Simulation summary

| Formula | Symmetry | Case | Functional | Remark | Result | lab value |
|---|---|---|---|---|---|---|
| Cs2SrCdBi2 | P-4m2, #115 | - | PBEsol | doubtful: the gap is so narrow that the bands may be inverted | directional harmonic mean hole mass ⟨1/m_h*⟩⁻¹ 0.546 m0 | - |
| MoAuSe4 | P2/m, #10 | - | SevenNet-0 (machine-learned potential) | - | G_H 14.19 GPa; E_VRH 37.63 GPa; highest Gamma-point phonon wavenumber of the calculated cell 215.5 cm^-1; Poisson's ratio (Voigt–Reuss–Hill average) 0.326; longitudinal sound speed in the polycrystalline material 2.791 km s⁻¹; speed of sound (shear waves, polycrystal) 1.418 km s⁻¹ | - |
| V2Ni2PtPd | Pmm2, #25 | (100) biaxial strain, ε = -0.5% | r2SCAN | - | frequency of the lowest Γ-point optical mode (negative values denote imaginary frequencies) 78.13 cm^-1 | - |
| TaHf2AlB8 | P6/mmm, #191 | - | HSE06 | - | average DOS within approximately ±0.4 eV of the Fermi level 0.139 states/eV per atom | - |
| GaIn3As2BiSb | Cm, #8 | - | r2SCAN | - | D_calc 6.008 g cm⁻³; ⟨d_NN⟩ 2.619 Å; a 14.71 Å; length of lattice vector b 4.426 Å; unit cell dimension c 7.710 Å; angle β between the conventional lattice vectors a and c 99.95 degrees | - |
| Hf2TiC2 | R-3m, #166 | - | r2SCAN | - | atomic volume 14 A^3/atom | - |
| CdZnTe2 | Pmm2, #25 | (001) biaxial strain, ε = +2% | LDA | - | atomic volume 31 A^3/atom | - |
| Y3Zr3Sb2As4 | P-1, #2 | - | BLYP | - | average DOS within approximately ±0.4 eV of the Fermi level 0.459 states/eV per atom | - |
| HgPb2I4 | C2/m, #12 | - | PET-OMAD-S (machine-learned potential) | - | formation energy from the elements -0.6 eV per atom | - |
| CuAlSn2O6 | R3, #146 | - | PBEsol | - | formation energy from the elements -1.7 eV per atom | - |
| Ge3Si6C | Cm, #8 | - | MACE-MPA-0 (machine-learned potential) | - | bulk modulus B 77 GPa | - |
| Ti4Ta4CrMo | P-1, #2 | (001) biaxial strain, ε = -1.2% | PBEsol | without LO-TO splitting | highest Γ-point phonon frequency 249 cm^-1 | - |
| Cd2ZnSe3 | Cc, #9 | - | PBEsol | - | calculated E_g 0.7 eV | Cd2ZnSe3 (alloy, P63mc): band gap 1.99 eV (295 K, photoluminescence) |
| BeAg2SnTe2Se2 | C2, #5 | - | CAM-B3LYP | - | ΔH_mix relative to BeAg2SnSe4 (I-4) and BeAg2SnTe4 (I-4) 13.10 meV per atom | - |
| Pb3Si5 | I-42m | - | SevenNet-0 (machine-learned potential) | - | G_H 7.64 GPa; E_VRH 21.68 GPa; C11 54.53 GPa; C12 38.60 GPa; C13 39.92 GPa; C33 54.59 GPa | - |
| Zr2TiAg | P4/mmm, #123 | - | HSE06 | - | formation energy from the elements 0.0 eV per atom | - |
| antiperovskite Li3TeH | - | - | r²SCAN+rVV10 | - | calculated lowest direct bandgap 4.425 eV | - |
| HgS | P42/mnm, #136 | - | r2SCAN | - | atomic volume 27 A^3/atom | HgS (F-43m): volume 25.05 Å³/atom (diffraction) |
| Mg2Zn3S5 | R3m, #160 | - | MACE-MPA-0 (machine-learned potential) | - | atomic volume 21 A^3/atom | - |
| Rb2OsO2F4 | C2/m, #12 | +0.75% shear deformation between [010] and [100] | PBEsol | without LO-TO splitting | highest Γ-point phonon frequency 934 cm^-1 | - |
| Lu5YO9 | P31m, #157 | with the lattice vectors of La5YO9 | PBEsol | - | calculated E_g 3.0 eV | - |
| BaNiZn | P63/mmc, #194 | - | PBEsol | - | electrical resistivity at 300 K 22 μΩ cm | - |
| Hf4N2AsTe | P-6m2 | - | r2SCAN | - | average DOS within approximately ±0.2 eV of the Fermi level 0.372 states/eV per atom | - |
| KLaCs2I6 | R3, #146 | - | r2SCAN | without LO-TO splitting | highest Γ-point phonon frequency 135 cm^-1 | - |